1. ZrNiCu (P-62m), -1.5% uniaxial strain along [1-100]: DFT-LDA density of states within about 0.2 eV of the Fermi energy 0.763 states/eV per atom
2. Ta2N (I4_1/amd, No. 141): DFT (PBE) density of states within about 0.2 eV of the Fermi energy 0.388 states/eV per atom
3. Mo6TlTe8 (R-3, No. 148), on the lattice of Mo6TlSe8: r2SCAN meta-GGA density of states within about 0.4 eV of the Fermi energy 0.397 states/eV per atom
4. ordered Ba0.5Ca0.5ZrO3 (Fm-3m, No. 225): mBJ calculated smallest direct gap 4.208 eV
5. Sn4S5Se3 (R3m), -0.75% uniaxial strain along [1-100]: DFT (PBEsol) cell volume per atom 24.3 Å^3/atom
6. ordered Ba0.5Sr0.5TiO3 (Pmm2, No. 25): PBEsol0 calculated smallest direct gap 4.514 eV [measured: Ba0.5Sr0.5TiO3 (alloy, Pm-3m): smallest direct gap 3.96 eV (film, optical transmittance)]
7. HfCrN (Cmmm, No. 65): DFT (PBEsol) magnetic moment per atom 0.26 μB/atom
8. ordered Ga0.5Al0.5As (Cm, No. 8), -0.75% uniaxial strain along [100]: CHGNet 0.3.0 (machine-learned potential) E_strain 0.137 meV per atom, uniaxial tensile stress (negative in compression) -0.233 GPa
9. InScO3 (R3m, No. 160): DFT (PBEsol) ΔE_f -2.58 eV atom⁻¹
10. ordered Ga0.5Al0.5N (Cm, No. 8): DFT (PBEsol) cell volume per atom 10.9 Å^3/atom
11. Sr2RuNbO6 (I4/m, No. 87): SCAN (remark: doubtful: it includes the strain energy of another functional's geometry) ΔE_f -2.77 eV atom⁻¹
12. NiSO4 (Cmcm): DFT (PBEsol) lattice parameter a 5.143 Å, cell parameter along the b axis 7.835 Å, unit-cell edge length c 6.243 Å, density ρ 4.086 g/cm³, mean nearest-neighbour distance 1.568 Å [measured: a = 5.155, b = 7.842, c = 6.338 Å (diffraction, on the paper's own axes), density 4.01 g/cm³ (orthorhombic, 298 K)]
13. ordered MgBr1.5I0.5 (P3m1, No. 156), at 3 GPa: HSE06@PBE calculated smallest direct gap 4.088 eV
14. NaMnO2 (P-1, No. 2), +1% uniaxial strain along [001]: DFT (PBE) lattice parameter a 2.850 Å, cell parameter along the b axis 3.254 Å, unit-cell edge length c 5.631 Å, density ρ 4.032 g/cm³, mean nearest-neighbour distance 2.033 Å, minimum first-shell distance around O 1.919 Å [measured: unstrained NaMnO2 (β, Pmmn): density 4.2 g/cm³]
15. Na3AgO (Pm-3m), -0.8% biaxial strain in the (001) plane: HSE06@PBE calculated smallest direct gap 1.381 eV
16. SnZrO3 (Pm-3m), at 5 GPa: DFT (PBE) (remark: without LO-TO splitting) highest Γ-point phonon frequency 578 cm⁻¹
17. CrTiN2 (P4/mmm, No. 123), +2.4% uniaxial strain along [001]: r2SCAN meta-GGA density of states within about 0.2 eV of the Fermi energy 0.319 states/eV per atom, average Fermi velocity 5.848 10⁵ m/s, spin polarization P close to the Fermi level -15.09 %, maximum spin magnetic moment on a single atom 2.730 μB, E_strain 8.565 meV per atom, uniaxial tensile stress (negative in compression) 11.74 GPa
18. Ga3Al3As5Sb (P3m1, No. 156), +3% biaxial strain in the (10-10) plane: HSE06 hybrid DFT (remark: doubtful: the step to a band edge, which was taken from another method's bands, may not hold here) calculated electronic band gap 0.00 eV
19. KScHf2Se6 (Amm2): DFT (PBEsol) ΔE_f -1.16 eV atom⁻¹
20. CuFeMnO4 (Cmcm): r2SCAN meta-GGA magnetic moment per atom 0.29 μB/atom
21. Sr2HfSnO6 (I4/m): r2SCAN meta-GGA electron band mass 0.39 m_e
22. HfSi5N8 (Pm, No. 6), +3.6% biaxial strain in the (001) plane: PET-MAD-S 1.6+D3(BJ) (machine-learned potential) E_strain 31.21 meV per atom, mean in-plane normal stress in the tension-positive convention 11.84 GPa
23. ScBAs2 (P3m1, No. 156): MACE-MPA-0 (machine-learned potential) (remark: doubtful: it relaxed to a cell whose proportions differ from the given one's by over 8%) ΔE_f -0.12 eV atom⁻¹
24. Ta3Mo5Si8 (Pmm2, No. 25): PET-OMat-S (machine-learned potential) ΔE_f -0.27 eV atom⁻¹
25. Cd2Zn2S3Se (P3m1): MACE-MPA-0 (machine-learned potential) ΔE_f -0.69 eV atom⁻¹
26. Ge3N4 (P31c): PET-OMat-S (machine-learned potential) ΔE_f -0.11 eV atom⁻¹ [measured: Ge3N4 (phase not stated): formation enthalpy -68.2 kJ/mol (298 K)]
27. AuMn (Pm-3m, No. 221): DFT (PBE) density of states within about 0.4 eV of the Fermi energy 0.579 states/eV per atom, maximum spin magnetic moment on a single atom 3.792 μB, highest Γ-point phonon frequency of the simulation cell 188.1 cm⁻¹ [measured: AuMn (CsCl type, tetragonally distorted at room temperature, P4/mmm): ordered moment 4.6 μB (for Mn, extrapolated to 0 K)]
28. PtSSe, nanosheet, +1.6% biaxial strain in its plane: rev-vdW-DF2 lowest optical-branch frequency at the BZ center (negative for an imaginary mode) 200.3 cm⁻¹
29. Ti (Im-3m): revTPSS density of states at the Fermi level 2.106 states/eV per atom, average Fermi velocity 3.095 10⁵ m/s
30. SiS2 (Pa-3, No. 205): PBE+D3(BJ) density ρ 3.341 g/cm³, mean nearest-neighbour distance 2.324 Å, lattice parameter a 5.681 Å, d_min(Si–any atom) 2.324 Å [measured: SiS2 (Ibam): density 2020 kg/m³ (298 K)]
31. FePd (R-3m): DFT-LDA magnetic moment per atom 1.61 μB/atom [measured: FePd (alloy, Fm-3m): saturation moment per atom 1.685 μB (magnetic induction)]
32. NaMgHBr2 (Pmmm, No. 47): r2SCAN meta-GGA hole effective mass (harmonic mean over directions) 1.208 m_e